Formula, Symmetry, System, Theory, Remark, Result, observed
InB5N6, P-62m, -, PET-OMat-S+D3(BJ) (machine-learned potential), without LO-TO splitting, highest zone-center phonon frequency 1532 cm⁻¹, -
WSe3, P4/ncc, -1.5% (001) biaxial strain, PET-MAD-S 1.6+D3(BJ) (machine-learned potential), doubtful: it relaxed to a cell whose proportions differ from the given one's by over 8%, volume 27.1 Å³ per atom, -
Tl2Ba2CuO6, Cmce, -2.4% (001) biaxial strain, AM05, -, calculated band gap 0.00 eV, -
Na3OBr, Pm-3m, -, PBE+D3, -, volume 19.0 Å³ per atom, -
InGaO3, R3c, +2% biaxial strain in the (10-10) plane, MACE-MPA-0 (machine-learned potential), -, "energy relative to the unstrained cell 7.060 meV/atom; mean in-plane stress, positive in tension 4.825 GPa", -
PbCdSeTe, R3m, -3% uniaxial strain along [11-20], r2SCAN, -, "energy relative to the unstrained cell 4.778 meV/atom; uniaxial stress, positive in tension -1.754 GPa", -
body-centered cubic W, -, -, GFN1-xTB (tight binding), -, volume 17.1 Å³ per atom, volume = 15.85 Å³/atom (diffraction)
CuCrS2, R3m, -2% (0001) biaxial strain, MACE-MPA-0 (machine-learned potential), -, "energy relative to the unstrained cell 6.624 meV/atom; mean in-plane stress, positive in tension -3.218 GPa", -
SnSeS, -, "2D form, in-plane εxx = εyy = +0.75%", PBEsol, -, calculated smallest direct gap 1.007 eV, -
InBi, P4/nmm, -, PBEsol, -, "resistivity times mean free path, ρλ (along c) 35.71 10⁻¹⁶ Ω m²", -
CrBr2, P4_2/mnm, -, LDA, -, largest spin moment on one atom 3.510 μB, -
Co2TiAl4, Cm, uniaxially strained by -1.5% along [001], SCAN, -, density of states within about 0.2 eV of the Fermi level 0.548 states/eV per atom, -
Au6STeCl2, C2, -, r²SCAN+rVV10, doubtful, density of states within about 0.2 eV of the Fermi level 0.067 states/eV per atom, -
TiHfGe2Si2, C2, -, PBEsol, -, mean distance from the Hf site to its 14 nearest neighbours 2.927 Å, -
ordered Ge0.25Si0.75O2, P321, -, HSE06@PBE, -, calculated band gap 6.63 eV, -
LiLaMnO4, P4/nmm, -, PBE+U, -, formation energy -2.67 eV per atom, -
rhombohedral KNbO3, R3m, at a pressure of 6 GPa, PBEsol, -, lowest optical phonon at the zone centre (negative if imaginary) 149.0 cm⁻¹; mean electronic relative permittivity 5.836; long-wavelength refractive index (mean over directions) 2.416; birefringence (extraordinary less ordinary index) -0.054, "KNbO3 (Amm2) at ambient pressure: electronic permittivity = 4.5 (single crystal, at 1060 nm, square of refractive index at 1.06 um), refractive index = 2.3, size of the birefringence = 0.1478 (single crystal)"
InAlAsSb, P3m1, -, PET-MAD-S 1.6 (machine-learned potential), -, volume 28.9 Å³ per atom, -
HfNbC2, P4/mmm, -, PBEsol, -, density of states within about 0.2 eV of the Fermi level 0.297 states/eV per atom; mean Fermi velocity 7.045 10⁵ m/s; shear modulus (Hill average) 213.4 GPa; Young's modulus (Hill average) 513.5 GPa; elastic constant C11 554.3 GPa; elastic constant C12 191.5 GPa, -
SnGeSi2O8, Pm, +1.5% (001) biaxial strain, HSE06@PBE, -, calculated smallest direct gap 4.044 eV, -
AuAg2, P-3m1, -, PET-OMAD-S (machine-learned potential), -, volume 16.7 Å³ per atom, -
Ni3SO6, R3, opposite spins on successive (10-10) layers, r2SCAN, -, largest spin moment on one atom 1.604 μB, -
Al2AsSb, P-4m2, -, PET-MAD-S 1.6 (machine-learned potential), -, volume 26.1 Å³ per atom, -
NiO, P4_2/mmc, -, HSE06, -, calculated smallest direct gap 2.299 eV, "NiO (R-3m): band gap = 4.0 eV (powder, O K-edge x-ray emission and absorption)"
GaTa, Cmmm, uniaxially strained by -1.5% along [010], MACE-MPA-0 (machine-learned potential), -, lowest optical phonon at the zone centre (negative if imaginary) 67.57 cm⁻¹, -
tetragonal ZrOS, P4/nmm, -, r2SCAN, -, mean electron effective mass 0.44 electron masses, -
GeO2, Cc, +1.5% (001) biaxial strain, PET-OMAD-S (machine-learned potential), -, volume 16.7 Å³ per atom, unstrained GeO2 (P42/mnm): volume = 9.21 Å³/atom (diffraction)
ordered GaP0.25As0.75, P-43m, -, r2SCAN, without LO-TO splitting, highest zone-center phonon frequency 343 cm⁻¹, -
PF4Cl, P4/nmm, -, PBE, -, density 2.233 g/cm³; mean distance to the nearest neighbour 1.776 Å; lattice constant a 6.341 Å; lattice constant c 5.267 Å; mean distance from the Cl site to its 20 nearest neighbours 3.396 Å, -
ordered Mg0.5Zn0.5Se, R3m, at a pressure of 4.5 GPa, PBEsol, -, lowest optical phonon at the zone centre (negative if imaginary) 41.56 cm⁻¹; mean electronic relative permittivity 5.947, -
1T-SnSe2, P-3m1, -2% biaxial strain in the (0001) plane, GW (G₀W₀@PBE), -, calculated smallest direct gap 1.597 eV, "unstrained SnSe2 (CdI2 type (C6), P-3m1): smallest direct gap = 1.62 eV (direct transition, optical absorption)"
Co2SnWO7, Cm, -, mBJ, -, net magnetic moment 0.55 μB per atom, -